* ordered Cs0.5Rb0.5Cl (space group Pmma, no. 51): hybrid DFT (HSE06) calculated direct gap Eg^dir 6.58 eV
* cadmium gallium aluminum telluride (CdGaAlTe4) (space group I-4, no. 82): hybrid DFT (HSE06) calculated direct gap Eg^dir 2.07 eV, density 5.19 g/cm^3
* rubidium platinum hydride (RbPtH) (space group P4/mmm, no. 123): hybrid DFT (HSE06) calculated direct gap Eg^dir 1.79 eV
* Pb2Bi2SiO4(PO4)2 (space group I212121, no. 24): hybrid DFT (HSE06) calculated direct gap Eg^dir 3.62 eV
* CaCd2P2 (space group P-3m1): hybrid DFT (HSE06) calculated direct gap Eg^dir 1.60 eV [experiment: band gap 1.58 eV (powder, photoluminescence)]
* α-B2O3: r2SCAN+rVV10 calculated direct gap Eg^dir 7.64 eV
* SnClF (space group Pnma, no. 62): hybrid DFT (HSE06) calculated direct gap Eg^dir 4.32 eV
* chalcostibite-type CuSbSe2: HSE06+D3 calculated direct gap Eg^dir 1.41 eV, density 6.28 g/cm^3
* AsSeCl (space group P21/c, no. 14): hybrid DFT (HSE06) calculated direct gap Eg^dir 2.46 eV
* sodium copper sulfide (NaCuS) (space group Cmcm, no. 63): hybrid DFT (HSE06) calculated direct gap Eg^dir 2.14 eV
* SrSiO2(OH)2 (space group Fdd2, no. 43): DFT (r2SCAN) calculated direct gap Eg^dir 5.79 eV
* lanthanum titanium oxide (La2Ti3O9) (space group P-3c1, no. 165): hybrid DFT (HSE06) calculated direct gap Eg^dir 3.65 eV
* beryllium tin fluoride (BeSnF4) (space group C2, no. 5): hybrid DFT (HSE06) calculated direct gap Eg^dir 5.70 eV
* SnBrF (space group P4/nmm, no. 129): hybrid DFT (HSE06) calculated direct gap Eg^dir 3.08 eV
* BiMg2O2(PO4) (space group Cmcm, no. 63): hybrid DFT (HSE06) calculated direct gap Eg^dir 5.09 eV, calculated band gap with SOC 4.66 eV, density 5.17 g/cm^3, decomposition energy ΔEd (compound minus competing phases) -9 meV per atom
* cesium potassium uranium oxide (Cs2K8U5O20) (space group I4/mmm, no. 139): hybrid DFT (HSE06) calculated direct gap Eg^dir 3.97 eV
* hafnium selenide (HfSe3) (space group P21/m, no. 11): r2SCAN+D4 calculated direct gap Eg^dir 0.90 eV
* SrHF (space group P-62m, no. 189): hybrid DFT (HSE06) calculated direct gap Eg^dir 4.92 eV
* Na6BiTeF (space group I4mm, no. 107): DFT (r2SCAN) calculated direct gap Eg^dir 0.71 eV
* Na2CuSb (space group Cmcm): hybrid DFT (HSE06) calculated direct gap Eg^dir 1.26 eV
* WOI4 (space group I4/m, no. 87): hybrid DFT (HSE06) calculated direct gap Eg^dir 0.20 eV
* ScOCl (space group R-3m): hybrid DFT (HSE06) calculated direct gap Eg^dir 5.99 eV
* ZnUO4 (space group Imma): hybrid DFT (HSE06) calculated direct gap Eg^dir 3.71 eV
* niobium oxide (Nb2O5) (space group Fmm2, no. 42), no spin: DFT (r2SCAN) calculated direct gap Eg^dir 1.88 eV [experiment: Nb2O5 (orthorhombic, Pbam): band gap 3.5 eV]